Simulation summary

r2SCAN gives the (021) surface of ScPtZn (Cmcm) a vacuum work function of 3.38 eV. r2SCAN gives the (103) surface of TiW3 (Immm) a vacuum work function of 3.90 eV. r²SCAN+rVV10 gives the (10-3) facet of HfTe3 (No. 11) a vacuum work function of 4.93 eV. Boltzmann equation in r²SCAN predicts that Na6Ni3Si34 (R-3m) (temperature: 300) (remark: without scattering by electrons; metallic, and in good metals electrons carry most of the heat; the lattice part leaves out scattering by electrons, so may be too high) has a κ_l,avg at T = 300 K (r²SCAN) of 3.99 W/m·K, a κ_lat along the lowest-conductivity axis (T = 300 K, BTE, r²SCAN) of 3.71 W/m·K and an anisotropy factor κ_lat(max)/κ_lat(min) at T = 300 K from the BTE with the r2SCAN meta-GGA of 1.23. PBEsol, with the gap widened to HSE06's predicts that B1 CaPo (carriers: electrons) has an optical dielectric constant ε_∞ with the gap opened to match HSE06 of 7.0 and a static relative permittivity ε_r with the bandgap opened to match HSE06 of 13.3. HSE06 predicts that (BF3)(PF3) (No. 1) has a computed band-gap energy of 7.39 eV. HSE06 predicts that cubic Tm2O3 (remark: 4f levels left out) has a computed min. direct gap of 5.65 eV. In experiments on it, the band gap is 5.48 eV (optical spectra). r2SCAN predicts that the (102) facet of HfZrO (No. 14) has a specific surface energy of 1.99 J m-2. r2SCAN predicts that Hf31C16N16 (No. 160) has a ΔE_f of -1.51 eV/atom. r2SCAN gives CuBeSe2 (P-4m2) a crystallographic density D_x of 5.15 g/cm³, an energy relative to the most stable decomposition products of 51 meV per atom, an atomization energy per atom of 3.71 eV/atom and a N(E_F) of 0.54 per eV per atom. r²SCAN+U+rVV10 gives CuTiF6 (No. 14) a ΔE_f of -2.86 eV/atom. r²SCAN+rVV10 gives BaTiF6 (No. 166) a crystallographic density D_x of 4.43 g/cm³, an energy relative to the most stable decomposition products of -99 meV per atom and an atomization energy per atom of 5.57 eV/atom. r²SCAN, from the Fermi surface predicts that Hf2WOs (No. 225) has an average unscreened plasma frequency of 6.98 eV. r2SCAN predicts that Sc15Ti16N32 (No. 115) (wavelength: 633, thickness: 10) has a 633 nm reflectivity contrast between light polarizations of 6 points, an average C_abs/V of a small sphere in water (λ = 400–700 nm) of 11.8 μm² per μm³, an average C_abs/V of a small sphere in water (λ = 700–1350 nm) of 23.8 μm² per μm³ and a mean imaginary relative permittivity ε″ due to interband transitions in the 800–2500 nm range of 10.3. r²SCAN+U gives CaTi2O4 (No. 63) a modulus of rigidity (G) of 98 GPa and a Young's modulus of 247 GPa. r²SCAN with independent particles and G0W0's gap, at long wavelengths predicts that Dy2S3 (R-3c) has a Δn(ω→0) in the IPA of 0.031 and a long-wavelength refractive index (IPA) of 2.26. r2SCAN gives CaBeGe (P4/nmm) a total magnetic moment per atom of 0.00 μB/atom. r²SCAN+rVV10 predicts that the (10-1) facet of Ca2(O2)F2 (No. 11) has a specific surface energy of 0.92 J m-2. r2SCAN predicts that the (110) facet of CsTiBO4 (No. 216) has a specific surface energy of 0.41 J m-2. r2SCAN gives La2CuSiAs (No. 194) (spin-orbit: if heavy) a ρ_el-ph (T = 300 K, lowest-resistivity direction) of 67.50 μΩ-cm, a resistivity anisotropy ρ_max/ρ_min of 9.37, an electrical resistivity due to phonon scattering at 77 K in the Ziman approximation, using r2SCAN with any correction for spin-orbit interaction of 14.05 μΩ-cm, a d ln ρ_e-ph/dT at T = 300 K (r2SCAN, SOC-corrected where applicable) of 0.368 % per K, a Drude relaxation time at 300 K (r2SCAN, with any spin-orbit correction) of 16.1 fs and a r2SCAN plasma energy including any spin-orbit correction of 1.78 eV. r2SCAN predicts that LiSm3SnSe3S4 (No. 173) has a crystallographic density D_x of 5.64 g/cm³ and an energy relative to the most stable decomposition products of 26 meV per atom. r2SCAN predicts that Y2ThGe4Si8O4 (No. 166) has a ΔE_f of -1.40 eV/atom. r²SCAN+rVV10 gives Bi(PO3F)(IO3) (P21/c) a volume per atom of 13.7 Å³ per atom. PBEsol predicts that Sc3SiSe2 (Immm) has a modulus of rigidity (G) of 56 GPa and a Young's modulus of 138 GPa.